C8H9ClN4O (P-1): calculated and measured properties

### Volume
| source | value | notes |
|---|---|---|
| r²SCAN+rVV10 | 9.48 Å³/atom | calculated |
| lab | 9.90 Å³/atom | 120 K, diffraction |